Calculated properties

wurtzite zinc telluride (P6<sub>3</sub>mc, no. 186) by PET-OMAD-S (machine-learned potential) -> volume 28.0 Å³/atom; vs measured: volume 27.59 Å³/atom (diffraction)
In5GaAs2P4 (P1) by r²SCAN+rVV10 -> volume 25.3 Å³/atom
Os4GeSn3 (R3) by GGA-PBEsol -> volume 16.6 Å³/atom
rhombohedral GeBiSbTe4 (No. 160) by rev-vdW-DF2 -> volume 31.9 Å³/atom
ScInAlGaN4 (P2/m) by SevenNet-0 (machine-learned potential) -> volume 10.8 Å³/atom
Mo3IrO8 (P2/m) by GGA-PBEsol -> volume 11.1 Å³/atom
Al<sub>8</sub>P<sub>4</sub>SbAs<sub>3</sub> (R3m, no. 160) by PET-MAD-S 1.6 (machine-learned potential) -> volume 22.5 Å³/atom
W<sub>2</sub>CrMoO<sub>12</sub> (Cm, no. 8) by rVV10 -> volume 12.7 Å³/atom
HfNb<sub>2</sub>Zr<sub>3</sub>C<sub>3</sub>N<sub>3</sub> (P31m, no. 157) by GGA-PBE -> volume 12.0 Å³/atom
rock-salt KCl (Fm-3m) by PET-MAD-S 1.6 (machine-learned potential) -> volume 31.1 Å³/atom; vs measured: volume 30.94 Å³/atom (diffraction)
Hg<sub>3</sub>SeTe<sub>2</sub> (I-4m2, no. 119) by PET-OMat-S+D3(BJ) (machine-learned potential) -> volume 33.3 Å³/atom
Rb2SnI6 (Fm-3m) by PBEsol+D3(BJ) -> volume 37.9 Å³/atom; vs measured: volume 43.36 Å³/atom (diffraction)
Hf<sub>3</sub>CrN<sub>4</sub> (P4/mmm, no. 123) by r²SCAN -> volume 11.1 Å³/atom
TaMnIrAl (F-43m) by LDA -> volume 13.7 Å³/atom
monoclinic NbTe2 (C2/m) by GGA-PBEsol -> volume 25.1 Å³/atom; vs measured: volume 26.20 Å³/atom (diffraction)
TiWO<sub>4</sub> (I-4m2, no. 119) by r²SCAN -> volume 10.9 Å³/atom